Simulation summary

Calculations on YAuSnTe3 in Pnma with HSE06 yield a calculated E_g (direct) of 1.44 eV, a calculated electronic band gap E_g with SOC included of 0.94 eV and a calculated smallest same-k valence-to-conduction gap with SOC of 1.31 eV. Calculations on NaLi2TlCl6 in R3 with HSE06 yield a calculated E_g (direct) of 3.59 eV, a calculated electronic band gap E_g with SOC included of 3.54 eV and a calculated smallest same-k valence-to-conduction gap with SOC of 3.57 eV. Calculations on Tl2CdSnTe4 in I-42m with HSE06 yield a calculated E_g (direct) of 0.92 eV, a calculated electronic band gap E_g with SOC included of 0.68 eV and a calculated smallest same-k valence-to-conduction gap with SOC of 0.76 eV. With HSE06, we obtain for K2ZrI2Br4 in C2/m a calculated E_g (direct) of 3.36 eV, a calculated electronic band gap E_g with SOC included of 3.06 eV and a calculated smallest same-k valence-to-conduction gap with SOC of 3.06 eV. Calculations on CsDyTe4 in P4/nbm with HSE06 (remark: 4f levels left out) yield a calculated E_g (direct) of 1.48 eV, a calculated electronic band gap E_g with SOC included of 0.64 eV and a calculated smallest same-k valence-to-conduction gap with SOC of 1.42 eV. With HSE06, we obtain for KAsIF3 in P-1 a calculated E_g (direct) of 4.60 eV, a calculated electronic band gap E_g with SOC included of 4.32 eV and a calculated smallest same-k valence-to-conduction gap with SOC of 4.34 eV. Calculations on TlNp(SO4)2 in C2/m with r²SCAN yield a calculated E_g (direct) of 1.86 eV and a calculated electronic band gap E_g with SOC included of 1.77 eV. Calculations on Y3Al3Cr2O12 in Ia-3d with HSE06 yield a calculated E_g (direct) of 5.03 eV. With HSE06, we obtain for TlHoTe2 in R-3m (remark: 4f levels left out) a calculated E_g (direct) of 1.97 eV, a calculated electronic band gap E_g with SOC included of 0.83 eV and a calculated smallest same-k valence-to-conduction gap with SOC of 1.76 eV. Calculations on TaS4 in C2/c with HSE06 yield a calculated E_g (direct) of 1.40 eV, a calculated electronic band gap E_g with SOC included of 1.29 eV and a calculated smallest same-k valence-to-conduction gap with SOC of 1.40 eV. With HSE06, we obtain for Cs2Ca(CO3)2 in R-3m a calculated E_g (direct) of 6.24 eV and a calculated electronic band gap E_g with SOC included of 6.24 eV. Calculations on C3H12NNaO8P2 in P-1 with HSE06 yield a calculated E_g (direct) of 6.77 eV and a calculated electronic band gap E_g with SOC included of 6.67 eV. Calculations on SrCoN in P4_2/mmc with HSE06 yield a calculated E_g (direct) of 0.62 eV. With HSE06, we obtain for NOBr in P2_1/c a calculated E_g (direct) of 2.42 eV and a calculated electronic band gap E_g with SOC included of 2.30 eV. With GW (G0W0 from r2SCAN), we obtain for InSiTe in R-3m a calculated E_g (direct) of 1.24 eV, a renormalisation factor Z at the valence-band maximum of 0.77, a Z_CBM of 0.76, a calculated electronic band gap E_g with SOC included of 1.12 eV and a calculated smallest same-k valence-to-conduction gap with SOC of 1.12 eV. With HSE06, we obtain for RhClF8 in P-1 a calculated E_g (direct) of 2.03 eV. With r2SCAN+rVV10, we obtain for Rb2Li2ZrTe4 in C222 a calculated E_g (direct) of 1.84 eV and a calculated electronic band gap E_g with SOC included of 1.81 eV. Calculations on Na2Ga2Te3S in C2 with HSE06 yield a calculated E_g (direct) of 2.61 eV, a calculated electronic band gap E_g with SOC included of 2.47 eV and a calculated smallest same-k valence-to-conduction gap with SOC of 2.47 eV. Calculations on NaPbO(AsO4) in C2/c with HSE06 yield a calculated E_g (direct) of 2.90 eV, a calculated electronic band gap E_g with SOC included of 2.82 eV and a calculated smallest same-k valence-to-conduction gap with SOC of 2.92 eV. Calculations on C20H20S4Sn in I-4 with HSE06 yield a calculated E_g (direct) of 4.65 eV, a calculated electronic band gap E_g with SOC included of 4.65 eV and a calculated smallest same-k valence-to-conduction gap with SOC of 4.65 eV. With HSE06, we obtain for NaFe2Cl8 in C2/m a calculated E_g (direct) of 1.68 eV. Calculations on Sb2SeS2 in C2/m with HSE06 yield a calculated E_g (direct) of 1.46 eV, a calculated electronic band gap E_g with SOC included of 1.37 eV and a calculated smallest same-k valence-to-conduction gap with SOC of 1.40 eV. When Sb2SeS2 (alloy, Pnma) is measured, the band gap is 1.42 eV (film, optical transmission). Calculations on ScSbTe3 in Pnma with HSE06 yield a calculated E_g (direct) of 1.18 eV, a calculated electronic band gap E_g with SOC included of 0.95 eV and a calculated smallest same-k valence-to-conduction gap with SOC of 0.98 eV. With HSE06, we obtain for ordered Ga0.75Al0.25P in I-42m a calculated E_g (direct) of 2.30 eV and a calculated electronic band gap E_g with SOC included of 2.25 eV.